Calculated properties

PBE run on (010) AlTaN2O surface [Cc], slab thickness = 12.2 Å finished: VBM depth below vacuum = 5.08 eV
MACE-MPA-0 (machine-learned potential) run on TaNbO5 [Pm], neutral V(O) center (next to 2 Nb and 1 Ta), 28-atom supercell, referenced to the pure elements (remark: doubtful) finished: E_f = 5.07 eV
PBEsol run on (001) r-TiAl2 surface, slab thickness = 6.0 Å finished: mean distance to the closest neighbouring atom = 2.722 Å, slab thickness d between the centres of the outermost atoms = 4.184 Å, shortest interatomic contact = 2.686 Å
r²SCAN run on (11-20) W2CO surface [P3m1], slab thickness = 7.3 Å (remark: doubtful: it includes the strain energy of another functional's geometry) finished: γ_surf = 0.97 J/m^2
HSE06@PBE run on Na3AsS4 [P-421c], (001) surface, 14.4 Å film finished: computed minimum direct band gap = 2.799 eV
LDA run on (11-20) w-BN surface [P63mc], slab thickness = 10.2 Å finished: computed minimum direct band gap = 4.161 eV; vs measured: BN (hexagonal (layered), P63/mmc): smallest direct gap = 6.42 eV (film, 300 K, photocurrent excitation spectroscopy)
PBE run on GeSi4 [Cm], neutral V(Ge) center (site 2 of 2), 30-atom host supercell, Ge-rich regime (remark: doubtful: it includes the strain energy of another functional's geometry) finished: E_f = 2.98 eV
r2SCAN+D3(BJ) run on Hf4Zr4C3N5 [P1], neutral V(C) center (next to 3 Hf and 3 Zr), 32-atom supercell, referenced to the pure elements (remark: doubtful: it includes the strain energy of another functional's geometry) finished: E_f = 2.04 eV